Simulation summary

Crystal  Space group  System  measured  Theory  Calculated bandgap energy [eV]
SrAl2SnO6  No. 121  -  -  DFT (PBEsol)  0.96
rock-salt BaS  Fm-3m  -  band gap 3.81 eV (NaCl type, single crystal, 2 K, indirect, X conduction band to Gamma valence band)  PBE+D3(BJ)  2.29
SrIn2Al2  No. 44  -  -  DFT (PBE)  0.00
cooperite (platinous sulfide)  -  biaxially strained by +1.5% in the (001) plane  unstrained PtS (P42/mmc): band gap 0.64 eV (thermal gap)  GW (G₀W₀@PBE)  1.32
InBSb2  No. 160  -  -  DFT-LDA  0.00
tantalum digermanide (TaGe2)  No. 139  uniaxially strained by +3% along [100]  unstrained TaGe2 (phase not stated): band gap 0 eV (metallic, no gap)  rev-vdW-DF2  0.00
anatase hafnium(IV) oxide  -  -  HfO2 (phase not stated): band gap 6.0 eV  HSE06@PBE  6.24
W2Mo2S7Se  No. 156  (0001) biaxial strain, ε_∥ = +2%, ε_⊥ = 0  -  HSE06@PBE  0.77
HfTi4S3Se7  No. 156  biaxially strained by +2.4% in the (0001) plane  -  PBE+D3(BJ)  0.00
PdNiGe2  No. 26  (001) biaxial strain, ε_∥ = -4.5%, ε_⊥ = 0  -  DFT (PBEsol)  0.00
InAlP2  No. 115  uniaxially strained by +1.6% along [001]  Al0.5In0.5P (alloy, F-43m): smallest direct gap 2.69 eV (film, 5 K)  DFT-LDA  1.39
CdZnSSe  No. 25  biaxially strained by +2.25% in the (100) plane  Cd0.5Zn0.5S0.5Se0.5 (wurtzite, P63mc): band gap 2.43 eV (film, 300 K, optical transmission)  HSE06@PBE  1.66